DFT (PBEsol) run on PtRbCsI₆ (F4̄3m) finished: calculated lowest direct bandgap = 0.335 eV
r2SCAN meta-GGA run on BiSc2N3 (Immm) finished: calculated lowest direct bandgap = 1.325 eV
HSE06 hybrid DFT run on InAlCdO4 (R3m) finished: calculated lowest direct bandgap = 2.530 eV
GW (G0W0 from PBE) run on CaKCO₃F (P6̄m2), -3.6% equibiaxial strain in (0001) finished: calculated lowest direct bandgap = 6.978 eV
rev-vdW-DF2 run on InCaNH₂ (P6̄m2), under an applied pressure of 2 GPa finished: calculated lowest direct bandgap = 0.641 eV
GW (G0W0 from LDA) run on h-scandium nitride finished: calculated lowest direct bandgap = 2.340 eV; vs observed: ScN (rock-salt, Fm-3m): smallest direct gap 2.1 eV
HSE06@PBE run on Mg₂GeHfO₆ (Cc) finished: calculated lowest direct bandgap = 5.025 eV
r2SCAN meta-GGA run on HfZrSr₂O₆ (I4/m) finished: calculated lowest direct bandgap = 4.393 eV
LAK run on AuAgK₄SbP (Cm) finished: calculated lowest direct bandgap = 1.562 eV
PBE+D3(BJ) run on MoSSe (P6̄m2), ε_biax = +2% in the (0001) plane, all other strains zero finished: calculated lowest direct bandgap = 0.658 eV
r2SCAN meta-GGA run on ordered GeS₀.₅Se₀.₅, ultrathin sheet (remark: doubtful: it relaxed to a cell whose proportions differ from the given one's by over 8%) finished: calculated lowest direct bandgap = 2.000 eV
DFT (PBE) run on wurtzite zinc sulphide (P6₃mc) finished: calculated lowest direct bandgap = 2.069 eV; vs observed: band gap 3.91 eV (2H, 2 K, gap at Gamma)
GW (G0W0 from PBEsol) run on GaIn₂N₃ (P3̄m1), +2.25% equibiaxial strain in (101̄0) finished: calculated lowest direct bandgap = 1.111 eV
r2SCAN meta-GGA run on ordered Sc₀.₂₅Al₀.₇₅N (Pm3̄m) finished: calculated lowest direct bandgap = 2.582 eV
GW (G0W0 from PBE) run on cubic LaAlO3 (Pm-3m), -1.2% biaxial strain in the (111) plane finished: calculated lowest direct bandgap = 4.929 eV; vs observed: unstrained LaAlO3 (R-3c): band gap 5.6 eV (single crystal, optical measurement)
r2SCAN meta-GGA run on Ti₂PbCaO₆ (P4/mmm), under an applied pressure of 8 GPa finished: calculated lowest direct bandgap = 1.878 eV